Simulation summary

With PET-OMat-S (machine-learned potential), we obtain for LiYS2 (space group I-42d) a formation energy of -1.68 eV/atom.

Calculations on MoRh (space group P4/mmm) with r2SCAN+rVV10 yield a formation energy of -0.18 eV/atom.

With HSE06, we obtain for stannite SnHgCu2Se4 (space group I-42m) a formation energy of -0.39 eV/atom.

With LAK, we obtain for ordered HfSn0.5Ge0.5O4 (space group Cmm2) (remark: doubtful: it includes the strain energy of another functional's geometry) a formation energy of -2.89 eV/atom.

Calculations on CuPd3Ca2 (space group R-3m) with r2SCAN yield a formation energy of -0.63 eV/atom.

With LAK, we obtain for Mg4SiGe (space group R-3m) (remark: doubtful: it includes the strain energy of another functional's geometry) a formation energy of -0.18 eV/atom.

Experimentally, Na2S (Fm-3m) has a formation enthalpy of -364.8 kJ/mol (298 K). Calculations on antifluorite sodium sulphide with LDA yield a formation energy of -1.16 eV/atom.

With SCAN, we obtain for LiGeP (space group R3m) (remark: doubtful: it includes the strain energy of another functional's geometry) a formation energy of -0.21 eV/atom.

Experiment gives CaNb2O6 (Pbcn) a formation enthalpy of -2664 kJ/mol (powder, 298.15 K). Calculations on calcium metaniobate (CaNb2O6) (space group C2/m) with HSE06 yield a formation energy of -3.03 eV/atom.

Calculations on Ca5AsP7 (space group Cm) with PET-OMAD-S+D3(BJ) (machine-learned potential) yield a formation energy of -0.97 eV/atom.

With optB88-vdW, we obtain for ordered Sr1.5Ca0.5NBr (space group R-3m) (remark: doubtful: it includes the strain energy of another functional's geometry) a formation energy of -1.54 eV/atom.

With rVV10, we obtain for Bi2S2Se (space group R-3m) a formation energy of -0.43 eV/atom.

With PET-OMat-S (machine-learned potential), we obtain for Ni2ZnSi2 (space group I4/mmm) a formation energy of -0.15 eV/atom.

With LDA, we obtain for MgCs2GeTe4 (space group I-42m) (remark: doubtful: it includes the strain energy of another functional's geometry) a formation energy of -0.70 eV/atom.

With r2SCAN, we obtain for ordered Mg0.25Cd0.5Zn0.25Se (space group R3m) a formation energy of -0.94 eV/atom.

With PBEsol, we obtain for TaSrN2 (space group R-3m) a formation energy of -1.19 eV/atom.

With r2SCAN, we obtain for Ti2HfO6 (space group C2) (remark: doubtful: two programs disagree under PBEsol) a formation energy of -3.40 eV/atom.

Calculations on Nb6RhPt (space group Pm-3) with SG4 yield a formation energy of -0.36 eV/atom.

Calculations on MgSc2O4 (space group R3m) with LDA yield a formation energy of -3.50 eV/atom.

With r2SCAN, we obtain for ordered Mg0.2Zn0.8S0.4Se0.6 (space group R3m) a formation energy of -1.03 eV/atom.

With rVV10, we obtain for ordered SnSSe0.5Te0.5 (space group P3m1) a formation energy of -0.30 eV/atom.

With r2SCAN, we obtain for Li3Zn (space group I4/mmm) a formation energy of -0.08 eV/atom.

Calculations on W3Ti2 (space group R-3m) with HSE06 (remark: doubtful: it includes the strain energy of another functional's geometry) yield a formation energy of -0.01 eV/atom.

With r2SCAN+SOC, we obtain for TiNb2Mo2N5 (space group P3m1) a formation energy of -1.05 eV/atom.

Calculations on PdCaN (space group P4/mmm) with PET-MAD-S 1.6 (machine-learned potential) yield a formation energy of -0.65 eV/atom.

Calculations on WVGe2Si2 (space group P4mm) with PBEsol yield a formation energy of -0.31 eV/atom.

Calculations on sodium orthotantalate (Na3TaO4) (space group C2/m) with r2SCAN+D3(BJ)-ATM yield a formation energy of -2.48 eV/atom.

With r2SCAN, we obtain for CaRbAs (space group P4/nmm) a formation energy of -1.04 eV/atom.

Calculations on ordered CoSn1.5Si0.5 (space group Pn-3m) with PBEsol yield a formation energy of -0.11 eV/atom.

With PBEsol, we obtain for AuPtTi2 (space group P4/mmm) a formation energy of -0.65 eV/atom.

With TM, we obtain for ZnCu2GeSe2Te2 (space group Fmm2) (remark: doubtful: it includes the strain energy of another functional's geometry) a formation energy of -0.15 eV/atom.

Calculations on Rb2MgC2O6 (space group R-3m) with optB88-vdW yield a formation energy of -2.12 eV/atom.